DFT results

Calculations on IrIn2BiO8 (Cmmm) with HSE yield a largest single-site spin moment (m_max) of 1.216 Bohr magnetons.
Calculations on Ti4TaCrC4 (P3m1) with HISS (remark: doubtful) yield a largest single-site spin moment (m_max) of 2.755 Bohr magnetons.
Calculations on Eu3Cu3Sb4 (I-43d) with PBE+U yield a largest single-site spin moment (m_max) of 6.710 Bohr magnetons.
Calculations on TiVO4 (I41md) (-1% uniaxial deformation along [100]) with HSE yield a largest single-site spin moment (m_max) of 1.008 Bohr magnetons.
Calculations on Ca2IrGaO6 (C2/m) with LDA yield a largest single-site spin moment (m_max) of 0.002 Bohr magnetons and a spin polarization P close to the Fermi level of -10.24 %.
Calculations on EuTaO4 (C2/c) with HSE yield a largest single-site spin moment (m_max) of 5.895 Bohr magnetons.
With HSE, we obtain for MgCrF5 (C2/c) (moments alternating up-down-up-down) a largest single-site spin moment (m_max) of 2.848 Bohr magnetons and an energy relative to the ferromagnetically initialized state of 0.236 meV per Cr atom.
Calculations on alpha-NiMoO4 (+0.8% (100) biaxial strain) with BLYP yield a largest single-site spin moment (m_max) of 1.536 Bohr magnetons. Experimentally, unstrained NiMoO4 (C2/m) has an ordered moment of 1.62 μB (for Ni, 1.5 K, neutron powder diffraction).
Calculations on GeTiSe3 (R-3) with sX-LDA (remark: doubtful: a missing or small moment may come from starting with too little spin, or none) yield a largest single-site spin moment (m_max) of 0.016 Bohr magnetons.
Calculations on ScCuF6 (R-3m) with r²SCAN yield a largest single-site spin moment (m_max) of 1.152 Bohr magnetons.
With TASK, we obtain for BiTl2FeO6 (R3) (remark: not the ground state) a largest single-site spin moment (m_max) of 4.230 Bohr magnetons.
Calculations on MnSe (P-3m1) (+2% biaxial strain in the (0001) plane) with r²SCAN+rVV10 yield a largest single-site spin moment (m_max) of 4.323 Bohr magnetons, a 50th-percentile optical transition energy of 5.211 eV, a strain-induced change in total energy of 6.401 meV atom⁻¹ and a mean in-plane normal stress in the tension-positive convention of 1.875 GPa.
Calculations on CaCu3O4 (Cmmm) with HSE (remark: doubtful) yield a largest single-site spin moment (m_max) of 0.651 Bohr magnetons.
With HSE, we obtain for CaMnTeSO8 (P3m1) (keeping the CaMgTeSO8 lattice) a largest single-site spin moment (m_max) of 4.581 Bohr magnetons.
With LDA, we obtain for Rb2MoOCl5 (I4mm) a largest single-site spin moment (m_max) of 0.766 Bohr magnetons.
Calculations on double perovskite Ba2NiMoO6 with HSE yield a largest single-site spin moment (m_max) of 1.746 Bohr magnetons and a 50th-percentile optical transition energy of 9.068 eV. As measured, it has an ordered moment of 2.04 μB (for Ni, neutron powder diffraction).